Calculated properties

Experimentally, unstrained InNb3 (Pm-3n) has a volume of 18.64 Å³/atom (diffraction). According to GGA-PBEsol, A15 InNb3 (+0.5% (110) biaxial strain) has a V/N of 18.2 Å³/atom.
According to GGA-PBEsol, GaInZnTe2S2 in P1, #1 (remark: doubtful) has a direction-averaged optical dielectric constant of 8.892 and a polarization-averaged long-wavelength refractive index of 2.982.
At the GGA-PBEsol level, SnMg3BaN4 in Cm, #8 shows a lowest zone-center optical phonon frequency (negative if imaginary) of 65.74 cm^-1.
According to r²SCAN, Tl2YLaS4 in P2/m, #10 has an ε(0) of 24.8.
According to SG4, HgCdZnSe2Te in Cm, #8 (remark: doubtful: it includes the strain energy of another functional's geometry) has a formation enthalpy of -0.36 eV atom⁻¹.
According to HSE, iron(IV) chloride in Cmmm, #65 has a computed E_gap of 0.84 eV.
According to GGA-PBEsol, Al2GaSb3 in Imm2, #44 (remark: doubtful) has an ε(0) of 15.3.
According to r²SCAN, SnHgCs2S4 in C2, #5 has an ε(0) of 10.0.
At the HSE level, calcite-type zinc(II) carbonate (-2% (11-20) biaxial strain) shows a computed E_gap of 5.81 eV.
At the vdW-DF-cx level, ScSb3Se4TeS in Pm, #6 shows a V/N of 26.3 Å³/atom.
At the HSE level, Ag2La2Sr2SeS5 in Cm, #8 shows a computed E_gap of 1.99 eV.
According to r²SCAN, ZrTiAg in P4/nmm has a phonon-induced electrical resistivity parallel to the basal plane at room temperature of 30.39 μΩ·cm, a phonon-limited electrical resistivity ρ_c at room temperature of 33.55 μΩ·cm, an electron-phonon coupling strength λ of 0.383 and a 300 K electron mean free path of 6.055 nm.
According to PET-OMat-S (machine-learned potential), InNa2CsCl6 in R3, #146 has an elastic stiffness constant C44 of 4.56 GPa, a VRH Poisson's ratio of 0.336, a v_L (polycrystal) of 2.772 km s⁻¹, a transverse sound velocity v_t of the polycrystalline aggregate of 1.376 km s⁻¹ and a Debye temperature Θ_D from the average sound velocity of 147.4 K.
According to r²SCAN, WMoN in P2/m has a mean density of states in a window of roughly ±0.2 eV centred on E_F of 0.526 states/eV per atom, a direction-averaged Drude plasma frequency of 4.367 eV and an orientation-averaged ρλ product of 11.36 10⁻¹⁶ Ω m².
At the r²SCAN level, SnTiO4 in I-4m2, #119 shows a maximum zone-centre phonon frequency ω_max of the modelled cell of 816.0 cm^-1 and a ΔH_mix relative to TiO2 (I41/amd) and SnO2 (I41/amd) of 38.64 meV per atom.
According to r²SCAN, PtRu in P-3m1, #164 has a formation enthalpy of 0.01 eV atom⁻¹.
At the HSE level, Ga3AlN2As2 in P3m1 shows a formation enthalpy of -0.24 eV atom⁻¹.
At the evGW@r²SCAN level, Au2LiNaF8 in C2/m, #12 (+3.6% (001) biaxial strain) shows a computed E_gap of 8.15 eV.
At the HSE level, Al2AgCuCo4 in Cmmm, #65 shows a computed E_gap of 0.00 eV.
According to PET-OMAD-S+D3(BJ) (machine-learned potential), V2Cu4RbCsS8 in Pm, #6 has a V/N of 20.7 Å³/atom.
According to HISS, Ti5Si in R32, #155 has a V/N of 15.9 Å³/atom.
According to r²SCAN+D4, Ga4BAs5 in I-4m2 (-1% uniaxial strain along [100]) has a strain energy of 0.918 meV per atom and an applied uniaxial stress (σ > 0 for tension) of -1.444 GPa.
At the DFT-LDA level, NiAg7 in Fm-3m shows a formation enthalpy of 0.09 eV atom⁻¹.
At the PET-OMat-S (machine-learned potential) level, Sc3N2 in P-3m1 (+1% biaxial strain in the (0001) plane) shows a V/N of 14.5 Å³/atom.
At the PET-OMAD-S (machine-learned potential) level, BiRbTe2 in R-3m, #166 shows an elastic stiffness constant C44 of 19.92 GPa, a VRH Poisson's ratio of 0.242, a v_L (polycrystal) of 2.715 km s⁻¹, a transverse sound velocity v_t of the polycrystalline aggregate of 1.585 km s⁻¹ and a Debye temperature Θ_D from the average sound velocity of 155.8 K.
At the r²SCAN0 level, caesium hexafluoroosmate(V) in R-3, #148 (+1.5% uniaxial strain parallel to [1-100]) shows a max. atomic spin moment m_s of 2.396 Bohr magnetons.
According to BEEF-vdW, CdMgRb2As2 in P-4m2, #115 has a Voigt–Reuss–Hill shear modulus of 14.51 GPa, an E_Hill of 35.64 GPa, an elastic stiffness constant C11 of 54.05 GPa, an elastic stiffness constant C12 of 9.30 GPa and an elastic stiffness constant C13 of 12.04 GPa.
According to HSE, GaScN2 in Cm, #8 has a formation enthalpy of -1.12 eV atom⁻¹.
At the r²SCAN level, Ti2HfScC4 in P2/m, #10 shows an electron-phonon coupling strength λ of 0.278 and a 300 K electron mean free path of 15.31 nm.
At the optB88-vdW level, GaCuNiRu in F-43m, #216 shows a mean density of states in a window of roughly ±0.2 eV centred on E_F of 1.070 states/eV per atom and a mean magnitude of the group velocity on the Fermi surface of 2.688 10⁵ m/s.
At the r²SCAN+D3(BJ) level, Zn3BeO4 in I-42m, #121 shows an ε(0) of 8.5.
According to HSE, Ag3ScCl6 in R-3 has a computed E_gap of 4.31 eV.